Simulation summary

G0W0 and the Wannier-Mott model, for the lowest exciton, which may be dark or indirect predicts that PrLuSe3 [Cmcm] (on the r2SCAN+rVV10 structure) (remark: estimated for the indirect exciton, with the direct one at 1.83 eV, and with the binding by the Wannier–Mott model; 4f levels left out) has a calculated E_g,opt of 1.36 eV. Measurements on it find an optical gap of 1.56 eV (at an unstated temperature, by diffuse reflectance).
r²SCAN predicts that tetragonal Ca5Ge2P [I4/mcm, No. 140] has a minimum Ge–Ge interatomic distance of 2.58 Å, a nearest-neighbour bond length d(Ca–Ge) of 3.05 Å and a nearest-neighbour bond length d(Ca–P) of 3.20 Å.
r²SCAN gives monoclinic Ba2GeSi3O10 [P2_1, No. 4] an RMS atomic displacement (Ba, a axis, 298 K) of 0.107 Å, an rms displacement of Ba along the b axis at 298 K of 0.087 Å, a root-mean-square displacement of barium along the c axis at 298 K of 0.094 Å, an RMS atomic displacement (Ge, a axis, 298 K) of 0.086 Å, an rms displacement of Ge along the b axis at 298 K of 0.079 Å and a root-mean-square displacement of germanium along the c axis at 298 K of 0.076 Å.
HSE gives monoclinic Rb3BiF7 [Cm, No. 8] a largest unsigned sphere-projected magnetic moment among bismuth sites of 0.16 μB and a largest unsigned sphere-projected magnetic moment among fluorine sites of 0.11 μB.
r²SCAN with HSE06 band edges gives Nb substituting for W in tetragonal SrWO4 [P4/nbm, No. 125] (under the most favorable growth conditions for the defect) a defect formation energy at mid-gap of 0.71 eV.
HSE06+SOC predicts that Ba3SiO [Imma] has a thermopower S (undoped, c direction, 300 K) of 399 μV/K, a thermopower S (undoped, c direction, 600 K) of 168 μV/K and a thermopower S (undoped, c direction, 900 K) of 78 μV/K.
r²SCAN+SOC predicts that orthorhombic Fr3VCl6·4H2O [Immm, No. 71] has a magnetocrystalline anisotropy coefficient of 0.0004 MJ/m³ and a MAE of 0.0011 meV per magnetic atom.
HSE gives KTeF6 [R-3m] a calculated energy band gap of 1.56 eV.
r²SCAN gives Mg2Ge2As3P [C2] an RMS atomic displacement (As, a axis, 298 K) of 0.102 Å, an rms displacement of As along the b axis at 298 K of 0.094 Å, a root-mean-square displacement of arsenic along the c axis at 298 K of 0.094 Å, an RMS atomic displacement (P, a axis, 298 K) of 0.093 Å, an rms displacement of P along the b axis at 298 K of 0.092 Å and a root-mean-square displacement of phosphorus along the c axis at 298 K of 0.095 Å.
r²SCAN predicts that tetragonal Sr2Pd4AgSn3 [P-4m2, No. 115] has a K/μ of 7.08.
r²SCAN gives orthorhombic Ca2FePt2 [Immm, No. 71] a V_zz(Pt) of -31.6 ×10²¹ V/m² and an EFG asymmetry parameter η at the Pt site of 0.71.
r²SCAN+SOC gives tetragonal La3Fe2Si2N3 [I4/mmm, No. 139] a Fe orbital moment for magnetization along the c axis of 0.061 μB, a Si orbital moment for magnetization along the c axis of -0.002 μB, an orbital magnetic moment of iron with spins along the a axis of 0.047 μB and an orbital magnetic moment of silicon with spins along the a axis of -0.001 μB.
r²SCAN gives rhombohedral BiZn2SbO6 [R3, No. 146] a √⟨u²⟩ per Cartesian component for Bi at 298 K of 0.083 Å, a √⟨u²⟩ per Cartesian component for Zn at 298 K of 0.103 Å, a √⟨u²⟩ per Cartesian component for Sb at 298 K of 0.068 Å and a √⟨u²⟩ per Cartesian component for O at 298 K of 0.097 Å.
r²SCAN+rVV10 gives monoclinic RbHgSbSe3 [P2_1/c, No. 14] a Hg quadrupolar coupling magnitude of 143 MHz and a frequency of the uppermost Hg NQR line of 74.4 MHz.
r²SCAN+rVV10 gives monoclinic Tl2NpPuSe4 [P2/m, No. 10] a calculated minimum vertical gap between the valence and conduction bands of 0.77 eV.
r²SCAN gives Cr2Ru5Ir [Amm2] a V_zz(Ir) of -2.03 ×10²¹ V/m², an EFG asymmetry parameter η at the Ir site of 0.19, an Ir quadrupolar coupling magnitude of 40.1 MHz and a frequency of the uppermost Ir NQR line of 20.2 MHz.
r²SCAN gives hexagonal La3Pt2ZnIn3 [P-62m, No. 189] a V_zz(Pt) of 39.2 ×10²¹ V/m² and an EFG asymmetry parameter η at the Pt site of 0.00.
r²SCAN+SOC gives rhombohedral Nb2Mn3Ni [R-3m, No. 166] an orbital contribution to the Mn magnetic moment with spins oriented along [−0.38 −0.76 1] of 0.007 μB and an orbital contribution to the Mn magnetic moment with spins oriented along [0.50 1 0.10] of 0.008 μB.
r²SCAN predicts that the 197Au Mössbauer spectrum of Sc6AuSb2 [P-62m] has a quadrupole splitting (QS) at the Au site of 1.25 mm/s, a V_zz(Au) of 11.8 ×10²¹ V/m² and an EFG asymmetry parameter η at the Au site of 0.00.
r²SCAN+rVV10 predicts that Ca3PtBi2 [Pnma] has a V_zz(Pt) of 45.6 ×10²¹ V/m² and an EFG asymmetry parameter η at the Pt site of 0.08.
r²SCAN predicts that tetragonal Ba5AgIn2 [I4/mcm, No. 140] has a plasma energy ħω_p of 1.69 eV, a root-mean-square Fermi velocity of 2.29 ×10⁵ m/s, a ρλ of 42.0 ×10⁻¹⁶ Ω m², a ħω_p,min of 1.39 eV, a largest principal value of ω_p of 1.82 eV and a ρλ product along the best axis of 37.6 ×10⁻¹⁶ Ω m².
r²SCAN predicts that hexagonal Nb2PtZn3 [P6_3/mmc, No. 194] has a V_zz(Pt) of 8.82 ×10²¹ V/m² and an EFG asymmetry parameter η at the Pt site of 0.00.
HSE gives Ir substituting for Al in non-crystalline Al50N50 (at.%) (averaged over sites) (remark: this method failed its lab check in oxides; a learned potential made the glass) a (-1/-2) double acceptor level above the valence band of 2.32 eV, a (-1/-2) double acceptor level below the conduction band of 1.19 eV, a (0/-2) transition level above the valence band of 2.21 eV and a (0/-2) transition level below the conduction band of 1.31 eV.
r²SCAN+SOC predicts that LaCoRh2B [P4/mmm] has a magnetocrystalline anisotropy coefficient of -0.069 MJ/m³ and a MAE of -0.032 meV per magnetic atom.
r²SCAN+rVV10 predicts that orthorhombic La4SbAs2 [Cmcm, No. 63] has a net spin moment of 0.00 μB per atom.
r²SCAN predicts that 193Ir Mössbauer spectroscopy of tetragonal CeTcIrSi2 [I-4m2, No. 119] has a quadrupole splitting (QS) at the Ir site of 2.56 mm/s, a V_zz(Ir) of 16.6 ×10²¹ V/m² and an EFG asymmetry parameter η at the Ir site of 0.00.
r²SCAN+SOC gives orthorhombic Ca2VO3 [Immm, No. 71] a magnetocrystalline anisotropy coefficient of 0.040 MJ/m³ and a MAE of 0.019 meV per magnetic atom.
r²SCAN predicts that cubic Na3BiO3 [I-43m, No. 217] (remark: signs depend on the cell's orientation) has a SHG tensor component d14 of -0.06 pm/V.
r²SCAN+rVV10 predicts that I41md NbAs(001) on F-43m InP(110) (remark: this method failed a lab check: work of separation) has a W_sep of 0.83 J m⁻².
HSE06+SOC predicts that half-Heusler TiPtSn [F-43m] has a Seebeck coefficient at zero doping and 600 K with 1/τ(E) ∝ DOS(E) of 66 μV/K and a Seebeck coefficient at zero doping and 900 K with 1/τ(E) ∝ DOS(E) of 78 μV/K.
r²SCAN predicts that orthorhombic Ta6CrRu5 [Cmmm, No. 65] has a Curie point temperature of 51 K, a T_ord (mean field) of 68 K, a paramagnetic Curie temperature θ_p of 67 K, a spin-wave stiffness constant D of 544 meV Å² and an exchange stiffness of 1.3 pJ/m.
r²SCAN+U+rVV10 predicts that triclinic TlBaFe2Br8 [P1, No. 1] has an electron band mass of 29.00 mₑ.